Calculated properties

ZrTi2O [Imma]
functional: DFT (LDA)
remark: doubtful: the cells may differ in a second way, such as a distortion that only some of them made, so their differences needn't come from the stated change
formation energy: -1.68 eV per atom

Ti3As4 [#220]
functional: DFT (PBEsol)
formation energy: -0.69 eV per atom

GePbCSn [#115]
functional: DFT (PBEsol)
formation energy: 0.80 eV per atom

HgCd3STe3 [P3m1]
functional: MS-B86bl
formation energy: -0.39 eV per atom

KInO2 [#33]
functional: TM
formation energy: -1.59 eV per atom

AuRhSe2 [#166]
functional: N12
formation energy: -0.25 eV per atom

NaBC [P-6m2]
functional: mBEEF
formation energy: -0.14 eV per atom

AuAlTe2 [#122]
functional: DFT (PBEsol)
formation energy: -0.23 eV per atom

CrNi [#123]
functional: DFT (LDA)
formation energy: 0.02 eV per atom

CsRbKIrBr6 [F-43m]
functional: MS-PBEl
formation energy: -1.18 eV per atom

ordered Ba2Si0.5Ge0.5Te2Se2 [#6]
functional: DFT (r2SCAN)
formation energy: -1.41 eV per atom

TiNiAl2 [#123]
functional: PET-OMat-S (machine-learned potential)
formation energy: -0.55 eV per atom

BaZnCu [#187]
functional: DFT (PBEsol)
formation energy: -0.07 eV per atom

RbMgAuTe2 [Cmme]
functional: WC
formation energy: -0.70 eV per atom

GaAl2Te3 [#12]
functional: PET-OMAD-S+D3(BJ) (machine-learned potential)
formation energy: -0.25 eV per atom

ordered CaZnSi0.5Ge0.5 [#187]
functional: DFT (r2SCAN)
formation energy: -0.57 eV per atom

AlZr [P4/nmm]
functional: LAK
formation energy: -0.23 eV per atom
experiment: AlZr (Cmcm): formation enthalpy = -0.5493 eV/atom (Knudsen effusion)

W3VC4 [P-6m2]
functional: WC
remark: doubtful: it includes the strain energy of another functional's geometry
formation energy: -0.21 eV per atom

lithium hexafluorogermanate (Li2GeF6) [#162]
functional: RPA@r²SCAN
formation energy: -2.90 eV per atom

HfNi4 [I4/m]
functional: hybrid DFT (HSE06)
formation energy: -0.20 eV per atom

ordered CdS0.8Se0.2 [#8]
functional: DFT (PBEsol)
formation energy: -0.63 eV per atom

Hf2ZrTaTi8 [#12]
functional: OFR2
remark: doubtful: it includes the strain energy of another functional's geometry
formation energy: 0.04 eV per atom

LiTaPtHg [#216]
functional: DFT (r2SCAN)
formation energy: -0.25 eV per atom

Co2NiSi3 [#12]
functional: DFT (PBEsol)
formation energy: -0.49 eV per atom

In3BP2Sb2 [Pmm2]
functional: optPBE-vdW
formation energy: 0.15 eV per atom

ZrTi2InB [#123]
functional: r²SCAN+SOC
formation energy: -0.47 eV per atom

MgLu2SiO6 [I4/m]
functional: DFT (r2SCAN)
formation energy: -3.38 eV per atom

Li2BaSe2 [#139]
functional: PBEsol+D3(BJ)
formation energy: -1.61 eV per atom

Tl2GeS [#122]
functional: DFT (PBEsol)
formation energy: 0.07 eV per atom

Sc2AgGa3 [P3m1]
functional: PET-OMat-S (machine-learned potential)
formation energy: -0.51 eV per atom

GaAl2Sb3 [#21]
functional: DFT (LDA)
formation energy: -0.15 eV per atom

CsNaPtH2 [#160]
functional: hybrid DFT (HSE06)
formation energy: -0.30 eV per atom